Ba2 Cu1 O3 (Immm), uniaxial strain ∥ [001]: +1%
functional: PET-MAD-S 1.6 (machine-learned potential)
elastic strain energy: 0.590 meV atom⁻¹
uniaxial stress (tension positive): 1.098 GPa

D019 LaAl₃
functional: PBEsol
E_form: -0.44 eV/atom
experiment: formation enthalpy = -176 kJ/mol (powder, direct calorimetry)

Zr6PdSb (Pm-3)
functional: MACE-MPA-0 (machine-learned potential)
longitudinal wave speed c_L in a polycrystal: 4.552 km/s
S-wave velocity of the polycrystalline material: 2.314 km/s
Debye temperature derived from elastic moduli: 279.7 K

Bi1 Cs2 N2 Sb1 (Cm)
functional: HSEsol
calculated E_gap: 0.00 eV